Q: What does DFT-PBE give for orthorhombic C1 Hf2 N1 in Pmmn, No. 59 (-2.4% isotropic strain within the (100) plane)?
A: The cell length a is 3.304 angstrom, the b lattice parameter is 4.484 angstrom, the c-axis length is 6.372 angstrom, the ρ_calc is 13.48 g/cm3, the mean distance to the closest neighbouring atom is 2.243 angstrom and the shortest N nearest-neighbour distance is 2.243 angstrom.

Q: What does DFT-PBE give for AlBAs2 in R3m (+3.6% uniaxial strain along [1-100])?
A: The mean atomic volume is 19 Å3/atom.

Task: estimate the DFT-PBE result for phenacite-type germanium(IV) nitride.
Answer: cell length a 8.157 angstrom, c-axis length 3.124 angstrom, ρ_calc 5.054 g/cm3, mean distance to the closest neighbouring atom 1.860 angstrom, shortest Ge nearest-neighbour distance 1.858 angstrom and maximum first-shell bond length around germanium 1.871 angstrom
In experiments on it, a = 8.032, c = 3.078 Å (β). In experiments on Ge3N4 (phase not stated), the density is 5.2 g/cm³.

Q: What does rev-vdW-DF2 give for hexagonal germanium monoselenide in P6₃/mmc, No. 194?
A: The mean atomic volume is 23 Å3/atom.
As measured, GeSe (Pnma) has a volume of 22.57 Å³/atom (diffraction).

Task: estimate the WC result for monoclinic ordered In₀.₅Al₁.₅O₃ in Cm, No. 8 (-1.5% isotropic strain within the (100) plane).
Answer: electron band mass 0.35 m0

Task: estimate the r²SCAN+D3(BJ)-ATM result for rhombohedral ordered Mg₀.₅Zn₀.₅O in R3m, No. 160 (+1.2% isotropic strain within the (0001) plane).
Answer: electron band mass 0.28 m0

Q: What does DFT (LDA) give for orthorhombic Bi2 S6 Ti1 in Fdd2, No. 43 (remark: doubtful: it relaxed to a cell whose proportions differ from the given one's by over 8%)?
A: The heat of formation is -0.5 eV atom⁻¹.

Task: estimate the LAK result for trigonal Ir2 Si3 in P-3m1, No. 164 (remark: doubtful: it includes the strain energy of another functional's geometry).
Answer: heat of formation -0.4 eV atom⁻¹

Task: estimate the DFT-PBEsol result for cubic perovskite LiWO₃ in Pm-3m, No. 221.
Answer: mean atomic volume 11 Å3/atom

Task: estimate the optB88-vdW result for orthorhombic Au1 Ni1 Sn8 in C222, No. 21 (-2% isotropic strain within the (001) plane) (remark: doubtful).
Answer: density of states within about 0.2 eV of the Fermi energy 0.370 states/eV per atom

Task: estimate the DFT-PBEsol result for trigonal S1 Se2 Te1 Zn4 in P3m1, No. 156.
Answer: electron band mass 0.11 m0

Q: What does MACE-MPA-0+D3(BJ) (machine-learned potential) give for In3AlAs4 in P3m1?
A: The heat of formation is -0.2 eV atom⁻¹.

Task: estimate the PBE+D3(BJ) result for orthorhombic Cl8 Sb1 Ta1 in Cmmm, No. 65 (P = 2 GPa).
Answer: mean atomic volume 25 Å3/atom

Q: What does MACE-MPA-0 (machine-learned potential) give for orthorhombic C1 Cs1 N1 Se1 in Pnma, No. 62 (remark: without LO-TO splitting)?
A: The highest-frequency Γ mode without LO–TO splitting is 2067 1/cm.
As measured, it has a highest zone-centre phonon of 2057 cm⁻¹ (powder, Raman).

Task: estimate the PET-OMAD-S (machine-learned potential) result for tetragonal tungsten(VI) oxide in P4/ncc, No. 130.
Answer: mean atomic volume 14 Å3/atom
When it is measured, the volume is 13.74 Å³/atom (diffraction).

Task: estimate the DFT-PBEsol result for monoclinic zirconium(IV) sulfide in P2₁/c, No. 14.
Answer: mean atomic volume 20 Å3/atom

Task: estimate the SevenNet-0 (machine-learned potential) result for cubic Ba2 Mn1 O6 Ti1 in Fm-3m, No. 225 (remark: not the ground state).
Answer: Voigt–Reuss–Hill shear modulus 75.97 GPa, E_Hill 187.8 GPa, stiffness matrix element C11 191.8 GPa, stiffness matrix element C12 81.90 GPa, stiffness matrix element C44 94.40 GPa and νH 0.236

Q: What does DFT-PBE give for AlSc4N5 in I4/m?
A: The calculated smallest direct gap is 1.159 eV.

Q: What does PBE+U give for In3GaO6 in R3 (remark: doubtful)?
A: The hole eff. mass (directional harmonic avg.) is 1.666 m0.

Task: estimate the DFT (LDA) result for Ti2Nb2CN3 in Pmmm (+1% biaxial strain in the (100) plane) (remark: doubtful: the k-mesh, or the interpolation on it, may be too coarse).
Answer: density of states within about 0.2 eV of the Fermi energy 0.400 states/eV per atom

Task: estimate the PET-MAD-S 1.6 (machine-learned potential) result for hexagonal As1 Be2 K2 Sb1 in P-6m2, No. 187.
Answer: stiffness matrix element C44 17.67 GPa, νH 0.198, polycrystalline longitudinal elastic wave velocity vl 4.808 km s⁻¹, isotropic aggregate VS 2.950 km s⁻¹ and Debye temperature from elastic wave velocities 330.4 K

Task: estimate the MACE-MPA-0 (machine-learned potential) result for tetragonal Al2 Cu1 Ni1 in P4/mmm, No. 123 (+2.4% isotropic strain within the (001) plane) (remark: without LO-TO splitting).
Answer: highest-frequency Γ mode without LO–TO splitting 342 1/cm

Q: What does DFT-PBE give for Ti2Sn3O10 in P42/mnm?
A: The bulk elastic modulus is 186 GPa.

Q: What does PBE+D3(BJ) give for cubic rubidium fluoride in Pm-3m, No. 221?
A: The mean atomic volume is 20 Å3/atom.
Experimentally, RbF (Fm-3m) has a volume of 22.43 Å³/atom (diffraction).

Task: estimate the SevenNet-0 (machine-learned potential) result for cubic Hf1 O6 Pb1 Sr2 in Fm-3m, No. 225.
Answer: mean atomic volume 15 Å3/atom

Q: What does r²SCAN+D3(BJ) give for orthorhombic B3 N4 Sb1 in Imm2, No. 44?
A: The ρ_calc is 3.318 g/cm3, the mean distance to the closest neighbouring atom is 1.475 angstrom, the cell length a is 2.623 angstrom, the b lattice parameter is 13.10 angstrom, the c-axis length is 6.125 angstrom and the average of the 3 shortest interatomic distances from the Sb site is 2.222 angstrom.

Q: What does hybrid DFT (HSE06) give for orthorhombic ordered Si₀.₁₂₅Ge₀.₈₇₅ in Amm2, No. 38 (uniaxially strained by +2% along [010])?
A: The calculated electronic band gap is 0.3 eV.

Q: What does DFT-PBEsol give for rhombohedral Ag1 Al2 Cd4 Ir1 in R3m, No. 160 (at the lattice parameters of IrAgCd₄In₂)?
A: The mean distance to the closest neighbouring atom is 2.778 angstrom and the average of the 14 shortest interatomic distances from the Al site is 3.121 angstrom.

Task: estimate the MACE-MPA-0 (machine-learned potential) result for orthorhombic Hf2 O8 Si1 Sn1 in Immm, No. 71.
Answer: lowest zone-center optical phonon frequency (negative if imaginary) 54.86 1/cm

Q: What does DFT-PBEsol give for trigonal Al1 Ge1 K1 O4 in P31c, No. 159 (remark: doubtful)?
A: The hole eff. mass (directional harmonic avg.) is 2.199 m0.

Q: What does WC give for tetragonal Ca1 Li1 Sb1 in P4/nmm, No. 129 (+3% isotropic strain within the (001) plane)?
A: The mean atomic volume is 25 Å3/atom.

Task: estimate the LDA (VWN) result for monoclinic Fe3 Mn1 in P2/m, No. 10.
Answer: magnetic moment per atom 1.7 μ_B/atom